{"compound": "ZrPtZn2", "space_group": "F-43m", "method": "HSE06", "remark": "doubtful: it includes the strain energy of another functional's geometry", "ΔEf [eV/atom]": -0.70}
{"compound": "In12SnBi3", "space_group": "P4/mmm, tetragonal", "system": "neutral In monovacancy (site 5 of 5), 32-atom simulation cell, with respect to the elemental phases", "method": "LDA", "remark": "doubtful: it includes the strain energy of another functional's geometry", "formation enthalpy [eV]": 0.32}
{"compound": "L10 FeNi", "method": "LDA", "net magnetization [Bohr magnetons per atom]": 1.48, "measured": "Fe0.5Ni0.5 (alloy, Fm-3m): saturation moment per atom 1.65 μB (magnetisation)"}
{"compound": "Ti4SiC2As", "space_group": "P-6m2", "system": "neutral Si vacancy, 32-atom cell", "method": "r²SCAN", "average DOS within approximately ±0.4 eV of the Fermi level [states/eV per atom]": 0.527}
{"compound": "Na2BaSiSe4", "space_group": "I-42m, tetragonal", "method": "PBEsol", "conduction-band effective mass [m0]": 0.43}
{"compound": "CsNa2CuS2(100) surface", "space_group": "I4/mmm, tetragonal", "system": "t_film = 4.9 Å", "method": "PBEsol", "theoretical minimum direct band gap [eV]": 1.564}
{"compound": "Rh8Cu(100) surface", "space_group": "I4/mmm, tetragonal", "system": "t_film = 8.0 Å", "method": "HSE06", "average DOS within approximately ±0.2 eV of the Fermi level [states/eV per atom]": 0.780}
{"compound": "CaPdGa2Si", "space_group": "C2", "method": "vdW-DF-C09", "volume [Å³ per atom]": 18.2}
{"compound": "Mg4SnSiO8", "space_group": "P3m1, trigonal", "system": "neutral O monovacancy (site 4 of 4), 42-atom simulation cell, with respect to the elemental phases", "method": "HSE06", "remark": "doubtful: it includes the strain energy of another functional's geometry", "formation enthalpy [eV]": 3.34}
{"compound": "VSn4Se10", "space_group": "C2/m, monoclinic", "system": "2D slab, 1-layer-thick film", "method": "HSE06+D3(BJ)", "maximum local spin moment [μB]": 1.739}
{"compound": "orthorhombic perovskite SrZrO3", "space_group": "Pnma, orthorhombic", "method": "HSE06", "theoretical largest energy gap near the Fermi level [eV]": 5.310, "theoretical E_LUMO − E_HOMO [eV]": 5.310}
{"compound": "AgTl2CrCl6", "space_group": "C2/m", "system": "neutral Cl interstitial, 30-atom cell, from the pure elements", "method": "r²SCAN", "formation enthalpy [eV]": 0.99}